Computed values

monoclinic LaPt₂Au in C2/m, monoclinic; hybrid DFT (HSE06); volume: 19 Å³/atom
CaZn2O3 in P63mc; DFT-PBEsol; volume: 13 Å³/atom
trigonal MgCd₅S₂Te₄ in P3m1, trigonal, external pressure of 6 GPa; DFT-PBEsol; volume: 28 Å³/atom
tetragonal AgNiZn₂ in P4/mmm, tetragonal; vdW-DF-cx; volume: 13 Å³/atom
tetragonal WAu₃ in P4/nmm, tetragonal; MACE-MPA-0 (machine-learned potential); volume: 18 Å³/atom
tetragonal LiH₄WNS₄ in I4̄, tetragonal; r2SCAN+D3(BJ); volume: 17 Å³/atom
Sc3InS6 in R3; DFT (r2SCAN); volume: 21 Å³/atom
trigonal TiGe₂O₆ in P3̄1m, trigonal; r2SCAN+D3(BJ); volume: 10 Å³/atom
cubic Mg₇Sn in Fm3̄m, cubic; PET-MAD-S 1.6 (machine-learned potential); volume: 23 Å³/atom
tetragonal NaCuC₂ in P4/mmm, tetragonal, biaxially strained by -1% in the (110) plane; vdW-DF-cx; volume: 17 Å³/atom
BaPtTe in P-6m2; N12; volume: 28 Å³/atom
tetragonal Mn₄Fe in I4/m, tetragonal, external pressure of 6 GPa; DFT (r2SCAN) (remark: doubtful: it relaxed to a cell whose proportions differ from the given one's by over 8%); volume: 11 Å³/atom
orthorhombic Sr₂Co₃O₅ in Immm, orthorhombic; DFT-PBEsol; volume: 12 Å³/atom
tetragonal Ti₂Ru₃Ga in P4/mmm, tetragonal; DFT (LDA); volume: 14 Å³/atom
hexagonal Zr₅Ta in P6̄2m, hexagonal; HISS; volume: 23 Å³/atom
tetragonal ordered Hf₀.₅Ti₀.₅Au in P4mm, tetragonal, external pressure of 2.5 GPa; DFT (LDA); volume: 17 Å³/atom
triclinic Pt₂Te₂Cl₃F in P1, triclinic; r2SCAN+rVV10; volume: 23 Å³/atom
rhombohedral Sc₂Au₂C in R3̄m, rhombohedral; DFT-PBEsol; volume: 17 Å³/atom
orthorhombic K₂AuBr₂Cl₂ in Cmmm, orthorhombic; optB88-vdW; volume: 31 Å³/atom
trigonal Sn₃Ge₄C in P3m1, trigonal; DFT-PBEsol; volume: 24 Å³/atom
triclinic NaAgHgGeSSe₃ in P1, triclinic; PET-OMat-S (machine-learned potential); volume: 28 Å³/atom
LiCa2NS in P4/mmm; PBEsol+D3; volume: 17 Å³/atom
tetragonal CaWO₄ in I4₁/a, tetragonal, -1.5% uniaxial deformation along [001]; DFT (r2SCAN); volume: 13 Å³/atom [lab value: unstrained CaWO4 (I41/a): volume = 13.03 Å³/atom (diffraction)]
monoclinic HgZn₃Te₂S₂ in Cm, monoclinic; rMS-RPBEl; volume: 26 Å³/atom